Magnéli phase V9O17: theory against experiment

Volume. Measurements give 9.96 Å³/atom (diffraction). Calculations give 9.739 Å³/atom with DFT-PBEsol, 10.03 Å³/atom with r²SCAN+U, 9.897 Å³/atom with DFT-r2SCAN and 10.53 Å³/atom with SevenNet-l3i5 (machine-learned potential).